DFT results

tetragonal Cd2SnSiAs4 [I-4]; r2SCAN+rVV10; bulk modulus: 64 GPa
6H-strontium manganese trioxide, gap: HSE06; Meep, on r2SCAN with the gap of HSE06; two-pitch best-focus delta of the mask: 6.9 nm; contrast for dense lines and spaces on the mask: 99.9 %
Ba2YBiO6 [Fm-3m]; HSE06+D3; volume per atom: 15.3 Å3/atom; vs experiment: volume 15.73 Å³/atom (diffraction)
monoclinic lanthanum cobalt manganese oxide [C2/m]; DFT-HSE06 (remark: with a line 99% as strong at 555 cm⁻¹); wavenumber of the most intense infrared band calculated with HSE06: 434 1/cm
Zr6Tc5Au [Immm], (011) surface; DFT-r2SCAN; work function φ: 3.62 eV
orthorhombic potassium copper hafnium selenide KCuHfSe3 [Cmcm], temperature: 300, mass of: Hf, mass: 91.2; Boltzmann equation in the hybrid HSE06, with Hf's mass set to 91.2; ⟨κl⟩ (300 K, BTE, HSE06, one element assigned a different mass): 1.75 W m-1 K-1; κL along the highest-κL direction with one element's mass modified (BTE, HSE06, 300 K): 2.53 W m-1 K-1; lattice thermal conductivity along the least conductive direction at 300 K (BTE, HSE06, atomic mass of one element changed): 0.51 W m-1 K-1; lattice thermal conductivity anisotropy ratio κ_max/κ_min at 300 K (BTE, HSE06, one element's mass changed): 5.00; average κL without isotope scattering at 300 K (HSE06 BTE, one element's mass modified): 1.76 W m-1 K-1; mean relative phonon linewidth at 300 K (BTE, HSE06, one element's mass changed): 3.90 %
Fe2Ga3Si [Fd-3m]; DFT-r2SCAN; maximum local magnetic moment: 1.46 μ_B; magnetization: 0.00 T; absolute value of the spin polarization at EF: 0.00 %; magnetic energy difference ΔE = E_other − EFM (lowest-energy other order): -47 meV per magnetic atom
Zr2Si [I4/mcm]; optB86b-vdW; calculated band gap: 0.00 eV; vs experiment: band gap 0 eV (tetragonal, metallic, no gap)
orthorhombic nickel germanide Ni5Ge [Cmmm], start: r²SCAN; G0W0@r2SCAN; τe at 2 eV (G₀W₀): 4.6 fs; electron IMFP at 2 eV (G0W0): 4.3 nm; G0W0 quasiparticle lifetime of holes 2 eV below the Fermi level: 2.0 fs; G0W0 hole inelastic mean free path at 2 eV: 0.3 nm; electron IMFP at 5 eV (G0W0): 1.6 nm
rhombohedral potassium zinc phosphide KZn4P3 [R-3m], (10-11) face; r2SCAN+rVV10; E_surf: 0.63 J m-2
Sc2CoAl8 [P4/mmm]; DFT-r2SCAN; G-modulus: 79 GPa; elastic modulus: 189 GPa
orthorhombic magnesium thioindate [Imma]; DFT-r2SCAN; r2SCAN electronic dielectric constant: 6.18
Sr2Zn2As3 [C2/m]; DFT-HSE06; κL along a at 300 K (HSE06, BTE): 1.72 W m-1 K-1; lattice thermal conductivity along the b axis at 300 K from the Boltzmann transport equation with HSE06: 2.76 W m-1 K-1; c-axis lattice thermal conductivity at 300 K from the Boltzmann transport equation with HSE06: 1.88 W m-1 K-1; phonon mean-free-path at a normalised accumulated thermal conductivity of 0.5 at 300 K (Peierls–Boltzmann equation, HSE06): 21.7 nm; HSE06-BTE average κ_lat at 300 K with no isotope scattering: 2.10 W m-1 K-1; relative contribution of four-phonon processes to the scattering of heat-carrying modes at 300 K, from the Boltzmann transport equation with HSE06: 6.0 %
orthorhombic Ti-Cr-Co compound Ti6CrCo5 [Cmmm]; r2SCAN, with independent particles; imaginary refractive index k of the film at 193 nm: 2.32; refractive index n of the film at 193 nm: 0.83; thickness giving an optical density (OD) of 3 at a wavelength of 193 nm: 49 nm
rhombohedral calcium bismuth telluride CaBi2Te4 [R-3m]; r2SCAN+rVV10; density ρ: 6.67 g/cc; E_hull (compound itself excluded from the hull): 23 meV per atom; cohesive energy of the solid: 3.19 eV atom⁻¹
HfTi2N [C2/m]; Meep, on r2SCAN; ER of the wire-grid polarizer (WGP) at 365 nm: 25.9 dB; WGP transmittance at 365 nm: 65 %
tetragonal In2SbTe [P4/mmm]; Ziman's formula (on r2SCAN's electron-phonon coupling, with PBEsol's spin-orbit correction); (1/ρ)(dρ/dT) of the phonon-limited resistivity at 300 K in r2SCAN with any SOC correction: 0.342 % per K
chalcopyrite BeSnAs2; a thermal average over PBEsol's bands (fitted to HSE06's, with spin-orbit coupling); m*_cond (electrons, HSE06 bands): 0.330 m_0
monoclinic scandium tin telluride Sc2SnTe4 [C2/m]; Boltzmann equation in r2SCAN; wave-like tunneling fraction of the lattice thermal conductivity at 300 K from the Boltzmann transport equation with r2SCAN: 11.43 %; max-to-min anisotropy ratio of the phonon thermal conductivity at 300 K from r²SCAN BTE calculations: 1.65; lowest directional κL at 300 K (r2SCAN, phonon BTE): 0.85 W m-1 K-1; mean phonon Γ/ω at 300 K (r2SCAN BTE): 3.69 %; lattice thermal conductivity (κxx + κyy + κzz)/3 at 300 K in r2SCAN: 1.09 W m-1 K-1
CaMnPF [P4/nmm], (102) surface; DFT-r2SCAN; E_surf: 0.77 J m-2
AgMg2AlS4 [Pmn21]; HSE06+D3; volume per atom: 21.3 Å3/atom
NiSbSe [P213]; DFT-r2SCAN; magnetization M: 0.00 Bohr magnetons per atom
tetragonal lanthanum rhodium phosphide LaRh3P [P4mm]; DFT-r2SCAN; bulk modulus: 161 GPa
cubic boron monoarsenide; Boltzmann equation in r2SCAN; wave-like tunneling fraction of the lattice thermal conductivity at 300 K from the Boltzmann transport equation with r2SCAN: 0.04 %; max-to-min anisotropy ratio of the phonon thermal conductivity at 300 K from r²SCAN BTE calculations: 1.00; lowest directional κL at 300 K (r2SCAN, phonon BTE): 1408.43 W m-1 K-1; mean phonon Γ/ω at 300 K (r2SCAN BTE): 0.03 %; lattice thermal conductivity (κxx + κyy + κzz)/3 at 300 K in r2SCAN: 1408.4 W m-1 K-1; vs experiment: thermal conductivity 1180 W/(m K) (zincblende, single crystal, 298 K, isotopically pure 11B, highest of many spots, time-domain thermoreflectance)
orthorhombic Mg-V-Rh compound Mg5VRh6 [Cmmm]; DFT-r2SCAN; density ρ: 7.56 g/cc; E_hull (compound itself excluded from the hull): -19 meV per atom; cohesive energy of the solid: 4.36 eV atom⁻¹; D(EF): 0.47 per eV per atom
monoclinic AlNbO4 [C2/m]; fully quasi-harmonic phonons in HSE06 (with r2SCAN's k-mesh correction); average linear thermal expansion coefficient at 300 K (HSE06, full QHA): 3.6 ×10⁻⁶ K⁻¹
orthorhombic scandium magnesium carbide Sc3MgC4 [Immm], spin-orbit: if heavy; linear response in r2SCAN; λ: 0.33
delafossite copper(I) ferrite, temperature: 300, mass of: Cu, mass: 12.0; Boltzmann equation in r2SCAN+U, with Cu's mass set to 12 (remark: without scattering by spins); average lattice thermal conductivity at 300 K (BTE, r2SCAN+U) with the atomic mass of one element changed: 22.94 W m-1 K-1; largest eigenvalue of the κl tensor at 300 K (Peierls–Boltzmann equation, r2SCAN+U, mass of one species rescaled): 24.42 W m-1 K-1; r2SCAN+U BTE phonon thermal conductivity κph in the direction of poorest heat conduction at 300 K, with one element's atomic mass changed: 22.19 W m-1 K-1; ratio of highest to lowest directional lattice thermal conductivity at 300 K from the Boltzmann transport equation with r2SCAN+U and a modified atomic mass for one element: 1.10; isotopically pure κ_lat at 300 K (orientational average, phonon BTE, r²SCAN+U, mass substitution on one element): 23.04 W m-1 K-1; lattice thermal conductivity along the a axis at 300 K from the Boltzmann transport equation using r²SCAN+U, with the mass of one element altered: 22.19 W m-1 K-1
cubic titanium tin oxide Ti3SnO [Pm-3m]; r2SCAN+rVV10; magnetization M: 0.65 Bohr magnetons per atom
Bi3AsS3 [P21/m]; r2SCAN+D4; volume per atom: 27.3 Å3/atom
orthorhombic holmium platinum boride Ho2Pt8B [Amm2]; DFT-r2SCAN; density ρ: 16.88 g/cc; E_hull (compound itself excluded from the hull): 35 meV per atom; D(EF): 0.41 per eV per atom
hexagonal Zr-Zn-Al compound Zr2ZnAl3 [P6_3/mmc]; r2SCAN+rVV10, from the optical spectrum; intraband plasma energy ħω_p: 2.87 eV